Computed values

Within GGA-PBEsol, hexagonal IrSb (space group No. 194) is found to have a bulk modulus of 181 GPa.
double perovskite SnMgLa<sub>2</sub>O<sub>6</sub> was studied in r²SCAN, where its bulk modulus equals 148 GPa.
Within r²SCAN+rVV10, AgGaTe2 (space group P-4m2) is found to have a bulk modulus of 49 GPa. As measured, AgGaTe2 (I-42d) has a bulk modulus of 41.21 GPa (powder).
orthorhombic Hf<sub>5</sub>Ge<sub>2</sub>Si<sub>2</sub> (space group No. 62) was studied in r²SCAN, where its bulk modulus equals 142 GPa.
cubic ZrCu<sub>6</sub>O<sub>8</sub> (space group No. 225) was studied in r²SCAN, where its bulk modulus equals 150 GPa.
hexagonal Ti<sub>10</sub>Ge<sub>3</sub>As<sub>3</sub> (space group No. 189) was studied in r²SCAN+rVV10, where its bulk modulus equals 141 GPa.
orthorhombic Pt<sub>15</sub>CuSe<sub>16</sub> (space group No. 69) was studied in r²SCAN, where its bulk modulus equals 113 GPa.
Within r²SCAN, Ti2Fe3Ge (space group P63/mmc) is found to have a bulk modulus of 148 GPa.
Within r²SCAN, orthorhombic TbSbTe (space group No. 62) is found to have a bulk modulus of 64 GPa.
hexagonal InGaO3 (space group P63/mmc) was studied in r²SCAN, where its bulk modulus equals 198 GPa.
tetragonal Au<sub>3</sub>RhZr<sub>2</sub> (space group No. 123) was studied in r²SCAN, where its bulk modulus equals 158 GPa.
tetragonal Ga<sub>2</sub>Fe<sub>3</sub>Mn<sub>3</sub> (space group No. 115) was studied in r²SCAN, where its bulk modulus equals 115 GPa.
triclinic LiVP<sub>4</sub>O<sub>12</sub>·6H<sub>2</sub>O (space group No. 2) was studied in r²SCAN+rVV10, where its bulk modulus equals 25 GPa.
Within r²SCAN, monoclinic SnZn<sub>16</sub>Si<sub>7</sub>O<sub>40</sub> (space group No. 8) is found to have a bulk modulus of 97 GPa.
manganese metagermanate ilmenite was studied in r²SCAN+U+rVV10, where its bulk modulus equals 189 GPa.
triclinic Ta<sub>8</sub>TiTm<sub>7</sub>C<sub>16</sub> (space group No. 2) was studied in r²SCAN, where its bulk modulus equals 234 GPa.
Within r²SCAN, monoclinic Pd<sub>4</sub>Co<sub>3</sub> (space group No. 12) is found to have a bulk modulus of 175 GPa.
Ca2Rh2As (space group C2/c) was studied in r²SCAN, where its bulk modulus equals 81 GPa.
Within r²SCAN, TbRu3B2 (space group P6/mmm) is found to have a bulk modulus of 237 GPa.
Within r²SCAN, MgHf3 (space group Pm-3m) is found to have a bulk modulus of 93 GPa.
Within GGA-PBEsol, Mg2ZrIr3 (space group Cmmm) is found to have a bulk modulus of 176 GPa.
tetragonal Sn<sub>3</sub>Ru<sub>4</sub>Sc (space group No. 139) was studied in r²SCAN, where its bulk modulus equals 193 GPa.
Within r²SCAN+rVV10, tetragonal lithium boronitride (Li<sub>3</sub>BN<sub>2</sub>) (space group No. 136) is found to have a bulk modulus of 76 GPa.
Within r²SCAN+rVV10, orthorhombic Sr<sub>2</sub>RbAs<sub>5</sub> (space group No. 36) is found to have a bulk modulus of 38 GPa.